First-principles data

## A15 Mo3Ir, uniaxial strain ε = +2% along [111]
HSE12 results
volume: 15.1 Å³ per atom

## CoSc2 (I4/mcm, #140)
DFT-HSE06 results
volume: 18.5 Å³ per atom
measured: volume 19.04 Å³/atom (diffraction)

## delafossite AgAlO2 (R-3m, #166), (10-10)-plane biaxial strain: +0.8%
DFT-HSE06 results
volume: 11.2 Å³ per atom
measured: unstrained AgAlO2 (P63/mmc): volume 11.09 Å³/atom (diffraction)

## Zn2Al3InO8 (R-3m, #166)
DFT-PBEsol results
volume: 10.2 Å³ per atom

## CaLa2VO6 (R-3, #148)
MACE-MPA-0 (machine-learned potential) results
volume: 13.7 Å³ per atom

## NaZnP (P6_3/mmc, #194)
DFT-PBEsol results
volume: 19.7 Å³ per atom

## Zr3Ru2NbN6 (P3m1, #156)
MACE-MPA-0 (machine-learned potential) results
volume: 11.3 Å³ per atom

## ZrCo2P2 (P-3m1, #164)
DFT-r2SCAN results
volume: 13.9 Å³ per atom

## InAl4BiSb4 (Cm, #8)
DFT-r2SCAN results
volume: 31.0 Å³ per atom

## Cu5Si (P-62m, #189)
SevenNet-l3i5 (machine-learned potential) results
volume: 11.9 Å³ per atom

## WSnS4 (P-6m2, #187)
r²SCAN+D3(BJ) results
volume: 20.1 Å³ per atom

## Nb3AsP2 (Fdd2, #43)
PET-MAD-S 1.6 (machine-learned potential) results
volume: 16.5 Å³ per atom